DFT results

PBEsol run on O4 Pb1 Sn2 Zn1 in I4mm (remark: doubtful: it includes the strain energy of another functional's geometry) finished: ΔE_f = -1.22 eV atom⁻¹
PBE run on ordered Mg₀.₆₂₅Zn₀.₃₇₅O in R3m, biaxially strained by -1% in the (0001) plane finished: average volume per atom = 9.7 Å^3/atom
AM05 run on K1 Mg1 N2 Sc1 in P4̄m2, +0.8% axial strain in the [001] direction (remark: without LO-TO splitting) finished: highest Γ-point phonon frequency = 507 cm⁻¹
PBE run on Cl1 K1 O4 in F4̄3m finished: ε_s = 10.8; vs lab value: Cl1 K1 O4 (Pnma): static permittivity = 5.9 (295 K, dielectric measurement at 2 MHz)
HSEsol run on Ba1 S3 Sn2 in Cmcm finished: calculated E_gap = 0.00 eV
LAK run on ordered In₀.₅Ga₀.₅N in P3m1 finished: average volume per atom = 14.0 Å^3/atom
r2SCAN+D3(BJ) run on AuScNI in R3m finished: average volume per atom = 18.9 Å^3/atom
LDA run on Br1 Cs1 I2 Pb1 in Pmmm, starting from the P21/m structure finished: energy relative to the Pmmm phase = -0.13 meV per atom
AM05 run on Ge2 Pt1 in P6/mmm (remark: doubtful: it includes the strain energy of another functional's geometry) finished: energy relative to the Pnnm phase = 580.3 meV per atom
PBEsol run on alpha-Sn, biaxially strained by -0.5% in the (001) plane finished: N(E) within ~0.2 eV of E_F = 0.062 states/eV per atom, strain-induced change in total energy = 0.445 meV per atom, average in-plane stress (σ_xx + σ_yy)/2 (tensile > 0) = -0.309 GPa
r2SCAN run on B20 RhSn, +1% axial strain in the [110] direction finished: ρ = 10.68 g/cm³, mean nearest-neighbour distance = 2.693 Å, minimum first-shell coordination distance d_min of Rh = 2.689 Å, longest Rh–X distance (X = first-shell neighbor) = 3.203 Å, average transverse strain = -0.321 %
PBE run on B3 Fe1 Lu1 P1 in Pbam finished: average volume per atom = 10.5 Å^3/atom
r2SCAN run on Ge1 Pd1 Pt3 Si3 in Pm, biaxially strained by +3% in the (100) plane finished: N(E) within ~0.2 eV of E_F = 0.280 states/eV per atom, strain-induced change in total energy = 21.70 meV per atom, average in-plane stress (σ_xx + σ_yy)/2 (tensile > 0) = 7.410 GPa
GFN1-xTB (tight binding) run on ordered Ga₀.₈₇₅Al₀.₁₂₅N in P3m1, biaxially strained by +1% in the (0001) plane finished: strain-induced change in total energy = 1.697 meV per atom, average in-plane stress (σ_xx + σ_yy)/2 (tensile > 0) = 2.056 GPa
PBEsol run on Ga3AlO6 in Cm, at 3 GPa finished: lattice constant a = 12.06 Å, unit-cell edge length b = 2.991 Å, unit-cell parameter c = 5.751 Å, ρ = 5.480 g/cm³, mean nearest-neighbour distance = 1.848 Å, minimum first-shell coordination distance d_min of Ga = 1.826 Å
PBE run on Co3 Ge2 Si1 Ti3 in P6̄, under 12 GPa pressure finished: N(E) within ~0.2 eV of E_F = 0.707 states/eV per atom